Simulation summary

InGaP2 [R-3m] by PBEsol (remark: without LO-TO splitting) → maximum zone-center phonon frequency (no LO-TO splitting) 257 cm^-1 [experiment: InGaP2 (alloy, F-43m): highest zone-centre phonon = 372 cm⁻¹ (infrared transmission)]
Cd5S2SeTe2 [R3m], +2% biaxial strain in the (0001) plane by PBEsol → strain energy 5.199 meV atom⁻¹, half-trace of the in-plane stress tensor (compression negative) 1.561 GPa
HfZrO4 [P21/m], +2.4% biaxial strain in the (010) plane by mBJ → computed E_gap 5.26 eV
FeCo4Ni [P3m1], +1% biaxial strain in the (0001) plane by PBEsol → magnetization M 1.58 μB per atom
SiCO4 [P2], +3% biaxial strain in the (001) plane by PBEsol+D3(BJ) → computed direct gap E_g,dir 6.133 eV
Sc2Fe3Ga [P6_3/mmc] by revTPSS → magnetization M 0.72 μB per atom
Cr4S3OBr4, sheet, +1% biaxial strain in its plane by PBE+U → max. atomic spin moment m_s 3.224 μ_B
GaP [R-3m], +1% biaxial strain in the (11-20) plane by revPBE+D3(BJ) (remark: doubtful) → mean high-frequency relative permittivity 12.23, directionally averaged long-wavelength refractive index 3.498 [experiment: unstrained GaP (F-43m): electronic permittivity = 9.2 (single crystal), refractive index = 3.36 (at 640 nm)]